First-principles data

HSE06 run on baddeleyite-type titanium dioxide (No. 14), uniaxially strained by +1% along [010] finished: volume = 10 Å3/atom; vs expt.: unstrained TiO2 (P21/c): volume 8.68 Å³/atom (diffraction)
r2SCAN run on 2H-barium nickelate (No. 194), (112̄0) plane strained biaxially by -1% (remark: doubtful) finished: electron band mass = 1.48 m_e
r2SCAN run on O9 Pb3 Sn1 Ti2 (No. 8), uniaxially strained by -1.5% along [001] finished: reciprocal of the direction-averaged inverse hole effective mass = 0.655 m_e, strain energy = 2.289 meV per atom, uniaxial stress σ (positive in tension) = -3.441 GPa
r2SCAN run on Al2 As1 B2 Sb3 (No. 42) finished: volume = 22 Å3/atom
HSE03 run on Ge2 Pb5 Si3 (No. 8) finished: DOS near E_F (about ±0.2 eV) = 0.239 states/eV per atom
HSE06 run on NaLiWO4 (I-4), on the lattice of NaLiCrO4 finished: calculated minimum direct energy gap = 6.947 eV
r2SCAN run on CsScS2 (R-3m) finished: volume = 26 Å3/atom
r2SCAN+D3(BJ) run on Hf3S4Te2 (C2/m) finished: calculated energy band gap = 0.0 eV
GW (G0W0@r2SCAN) run on Ba2ZrTiO6 (P4/mmm) finished: calculated minimum direct energy gap = 3.615 eV, median energy of optical transitions = 9.440 eV
PET-OMAD-S (machine-learned potential) run on K3 Te4 V1 (No. 217) (remark: without LO-TO splitting) finished: highest-frequency Γ mode without LO–TO splitting = 300 cm⁻¹
PBEsol run on HfNb3Pt8 (Immm) finished: Debye temperature from elastic wave velocities = 280.1 K
HISS run on HfCoGa5 (P4/mmm) finished: calculated energy band gap = 0.0 eV